Pt$_{15}$Zn$_{13}$Al$_4$ in P4mm (slab: large) was studied in RPBE (remark: −0.83 eV and +0.44 eV on other faces), where its E$_{ads}$(O) from RPBE equals -1.01 eV. Within RPBE, the (0001) surface of Sn2SbTe in R-3m is found to have a RPBE adsorption energy of CO of -0.01 eV, a RPBE adsorption energy of COOH of 0.38 eV and an E$_{ads}$(CO) − E$_{ads}$(COOH) (RPBE) of -0.39 eV. Within r2SCAN+rVV10, In$_4$SnS$_8$ in R3m is found to have a modulus of rigidity (G) of 23 GPa and a modulus of elasticity in tension of 61 GPa. Within DFT (r2SCAN), YSc$_3$O$_6$ in P2$_1$/m (remark: without LO-TO splitting) is found to have an ω$_{max}$(Γ) of 681 cm^-1. Ca$_3$BiBO$_3$ in P6$_3$/mmc was studied in DFT (r2SCAN), where its magnetization M equals 0.0 Bohr magnetons per atom. Within DFT (r2SCAN), BaLa$_6$Al$_2$ThN$_6$ in Amm2 is found to have a modulus of rigidity (G) of 43 GPa and a modulus of elasticity in tension of 110 GPa. Within r2SCAN+rVV10, TaW$_7$ in Im$\bar{3}$m is found to have an elongation of the equilibrium crystal habit of 1, a flatness of the equilibrium crystal shape of 1, a proportion of the equilibrium particle surface occupied by the dominant facet type of 52 %, a mean specific surface energy of the Wulff polyhedron of 3.99 J m-2, a ΔE$_f$ (5 nm particle) of 0.440 eV per atom and a sphericity of the equilibrium crystal shape of 0.96. GdAg14Cd6InSn6Te14Se14 in P1 was studied in r2SCAN+rVV10, where its ρ$_{calc}$ equals 5.95 g/cm^3, its E$_{compound}$ − E$_{competing}$ phases equals 74 meV atom⁻¹ and its cohesive energy E$_c$ equals 3.08 eV per atom. Within DFT (r2SCAN), Ba$_2$Gd$_7$Sb$_5$Te$_4$ in I4/mmm is found to have a magnetization M of 0.0 Bohr magnetons per atom. AgAlSnSe$_4$ in I$\bar{4}$ was studied in hybrid DFT (HSE06), where its ΔH$_f$ equals -0.6 eV per atom. Ga$_4$SnSe$_7$ in Pc was studied in hybrid DFT (HSE06), where its calculated E$_g$ (direct) equals 2.72 eV and its calculated E$_{gap}$ with SO coupling equals 2.58 eV. In experiments on Ga4SnSe7 (Pc), the band gap is 2.55 eV (monoclinic, single crystal) and the band gap is 2.55 eV. HfVGe in I4/mmm was studied in DFT (r2SCAN), where its ρ$_{calc}$ equals 10.06 g/cm^3, its E$_{compound}$ − E$_{competing}$ phases equals -71 meV atom⁻¹, its cohesive energy E$_c$ equals 5.66 eV per atom and its density of states at the Fermi level equals 0.33 per eV per atom. Within DFT (r2SCAN), Cu$_3$Mg$_2$TaO$_6$ in C2/m is found to have a ΔH$_f$ of -2.1 eV per atom. SnSe$_2$ in Fdd2 was studied in r2SCAN+rVV10, where its magnetization M equals 0.0 Bohr magnetons per atom. Ir3Pt2Pb2Sn4 in P-3m1 was studied in DFT (r2SCAN), where its mean atomic volume equals 22 Å3/atom. Within DFT (r2SCAN), TlScS$_2$ in R$\bar{3}$m is found to have a ΔH$_f$ of -1.6 eV per atom. The (21$\bar{3}$0) surface of HfNi$_2$Zn$_3$ in P6/mmm (no spin) was studied in DFT (r2SCAN), where its E$_{surf}$ equals 1.7 J m-2. Co2Cr3O12 in P213 was studied in DFT (r2SCAN), where its modulus of rigidity (G) equals 52 GPa and its modulus of elasticity in tension equals 130 GPa. AuInO$_2$F$_2$ in P2/m was studied in optB86b-vdW, where its magnetization M equals 0.0 Bohr magnetons per atom. Within DFT (r2SCAN), YGe in Pnma is found to have a ρ$_{calc}$ of 5.90 g/cm^3, an E$_{compound}$ − E$_{competing}$ phases of -36 meV atom⁻¹, a cohesive energy E$_c$ of 4.98 eV per atom and a density of states at the Fermi level of 0.40 per eV per atom. In$_2$O$_3$ in R$\bar{3}$ was studied in DFT (r2SCAN), where its calculated band gap equals 1.6 eV. When In2O3 (cubic bixbyite, Ia-3) is measured, the band gap is 2.7 eV (single crystal, photoemission). Cs$_2$Ba$_4$Sc$_{22}$Ge$_6$N$_{17}$ in I4/mmm was studied in DFT (r2SCAN), where its calculated band gap equals 0.0 eV. Within DFT (r2SCAN), BaSr$_2$As$_2$ in P$\bar{3}$m1 is found to have a bulk modulus of 32 GPa. Within a hybrid's calculation of manganese's light (HSE06 ΔSCF on r2SCAN+U's structure, scaled to measurement), verneite (Na$_2$Ca$_3$Al$_2$F$_{14}$) is found to have an emission energy E$_{em}$ of Mn²⁺ of 2.46 eV.